DFT results

With r2SCAN+rVV10, we obtain for monoclinic indium(II) selenide (remark: without LO-TO splitting) a highest-frequency Γ mode without LO–TO splitting of 220 cm-1. In experiments on InSe (gamma (layered), R3m), the highest zone-centre phonon is 227 cm⁻¹ (Raman).
Calculations on tetragonal Ca4P2Te [#122] with r2SCAN+rVV10 (remark: without LO-TO splitting) yield a highest-frequency Γ mode without LO–TO splitting of 281 cm-1.
Calculations on orthorhombic Rb2Ga2P2S9 [#31] with r2SCAN+rVV10 (remark: without LO-TO splitting) yield a highest-frequency Γ mode without LO–TO splitting of 651 cm-1.
Calculations on orthorhombic CsIn3F10 (cesium indium fluoride) [#51] with r2SCAN meta-GGA (remark: without LO-TO splitting) yield a highest-frequency Γ mode without LO–TO splitting of 582 cm-1.
With r2SCAN+rVV10, we obtain for chalcopyrite copper aluminum telluride (remark: without LO-TO splitting) a highest-frequency Γ mode without LO–TO splitting of 324 cm-1.
With r2SCAN+U, we obtain for CrV(PO4)2F2 [P-1] (remark: without LO-TO splitting) a highest-frequency Γ mode without LO–TO splitting of 1144 cm-1.
Calculations on hexagonal Na2Se2 (disodium diselenide) [#194] with r2SCAN+rVV10 (remark: without LO-TO splitting) yield a highest-frequency Γ mode without LO–TO splitting of 252 cm-1.
With r2SCAN meta-GGA, we obtain for orthorhombic LiVO2(TeO3) [#19] (remark: without LO-TO splitting) a highest-frequency Γ mode without LO–TO splitting of 956 cm-1.
With r2SCAN meta-GGA, we obtain for elpasolite Rb2KGaF6 (remark: has imaginary modes; without LO-TO splitting) a highest-frequency Γ mode without LO–TO splitting of 549 cm-1.
With r2SCAN meta-GGA, we obtain for CsLiMoO4 [F-43m] (remark: has imaginary modes; without LO-TO splitting) a highest-frequency Γ mode without LO–TO splitting of 962 cm-1. As measured, CsLiMoO4 (F-43m) has a highest zone-centre phonon of 925 cm⁻¹ (single crystal, stimulated Raman scattering).
With r2SCAN meta-GGA, we obtain for tetragonal Ta9VO25 (tantalum vanadium oxide) [#82] (remark: without LO-TO splitting) a highest-frequency Γ mode without LO–TO splitting of 1030 cm-1.
With r2SCAN meta-GGA, we obtain for orthorhombic Sr2PdF6 (strontium palladium fluoride) [#64] (remark: without LO-TO splitting) a highest-frequency Γ mode without LO–TO splitting of 530 cm-1.